When a 2D form of niobium molybdenum rhenium sulfide NbMo₂ReS₈ (+3% biaxial strain in its plane) is calculated with HSE06, the calculated E_g is 1.14 eV.

When SbAlP2 (space group Cm) is calculated with GW (G0W0@PBE), the calculated E_g is 0.72 eV.

We ran HSE06@PBE on ordered In₀.₅Al₀.₅P (space group #115) (-1% biaxial strain in the (001) plane) and found that its calculated E_g is 2.15 eV. In the lab, In0.5Al0.5P (zincblende random alloy, F-43m) shows a smallest direct gap of 2.6 eV (film, low-temperature optical absorption).

When In₅GaAl₂P₆Sb₂ (space group #6) is calculated with PBEsol, the calculated E_g is 0.00 eV.

When the lanthanum lutetium aluminum oxide LaLuAl₂O₆ (space group #155) is calculated with HSE06@PBE, the calculated E_g is 7.06 eV.

When Mg₃ZnGe₂O₈ (space group #166) is calculated with AM05, the calculated E_g is 2.17 eV.

When CsNSe (space group #38) is calculated with HSE03, the calculated E_g is 0.00 eV.

When perovskite potassium metatantalate is calculated with rSCAN, the calculated E_g is 2.59 eV. Measurements on it find a band gap of 3.6 eV (perovskite).